* Cd₂Zn₄Se₃Te₃ [P3m1, trigonal]: r²SCAN+rVV10 volume 27.2 Å³/atom
* Sn₃Si₆C [Imm2, orthorhombic], at 2 GPa: HSE03 volume 21.2 Å³/atom
* Rh₂CuAl₃ [P4/mmm, tetragonal]: r²SCAN+SOC volume 13.1 Å³/atom
* L21 TiCu₂Al, -1% biaxial strain in the (110) plane: DFT-HSE06 volume 13.4 Å³/atom; vs observed: unstrained TiCu2Al (Fm-3m): volume = 13.66 Å³/atom (diffraction)
* Cu₂AgSbTe₄ [C2/m, monoclinic]: MACE-MPA-0 (machine-learned potential) volume 26.0 Å³/atom
* ScNi2Al [P63/mmc]: HSEsol volume 14.0 Å³/atom
* Ca2PtAu3 [R-3m]: DFT (LDA) volume 19.4 Å³/atom
* Cd2Zn2SSe3 [P3m1]: DFT-r2SCAN volume 24.9 Å³/atom
* delafossite CoPdO2 [R-3m]: vdW-DF-cx volume 10.2 Å³/atom
* chalcopyrite CuGaSe2 [I-42d]: DFT-r2SCAN volume 21.8 Å³/atom; vs observed: volume = 21.76 Å³/atom (293 K, diffraction)
* YPSe₄ [P1̄, triclinic], at 1 GPa: r²SCAN+D3(BJ) volume 25.7 Å³/atom
* Zr₂TiSiO₈ [Imm2, orthorhombic]: DFT-PBEsol volume 10.9 Å³/atom
* MgSO₄ [I4̄, tetragonal], +1% uniaxial strain along [001]: PET-OMat-S (machine-learned potential) volume 17.9 Å³/atom; vs observed: unstrained MgSO4 (Pnma): volume = 11.30 Å³/atom (4 K, diffraction)
* BaIrRhO₆ [P312, trigonal], +0.5% uniaxial strain along [0001]: DFT (LDA) volume 14.3 Å³/atom
* ordered In₀.₂₅Ga₀.₇₅P [P3m1, trigonal], -1.2% biaxial strain in the (10-10) plane: PET-OMat-S (machine-learned potential) volume 21.9 Å³/atom
* ordered Sr₀.₇₅Ca₀.₂₅Cl₂ [I4/mmm, tetragonal]: SevenNet-0 (machine-learned potential) volume 28.4 Å³/atom
* NbMo₂Ru [Ama2, orthorhombic]: MS-PBEl volume 15.7 Å³/atom
* PdAuAgCu [I4̄m2, tetragonal]: optPBE-vdW volume 16.0 Å³/atom
* LaZnPO [R3̄m, rhombohedral]: DFT-PBEsol volume 17.9 Å³/atom
* Ti₃MoSi₂ [Fmm2, orthorhombic], +1% uniaxial strain along [010]: MS-B86bl volume 15.2 Å³/atom
* Pt₂CuZn [Pmmm, orthorhombic]: WC volume 13.7 Å³/atom
* ZnSiSb2 [I-42d]: DFT-HSE06 volume 27.6 Å³/atom
* TaPd₆Al [P4/mmm, tetragonal]: DFT-PBEsol volume 14.6 Å³/atom
* HfS [P6₃/mmc, hexagonal]: AM05+SOC volume 16.4 Å³/atom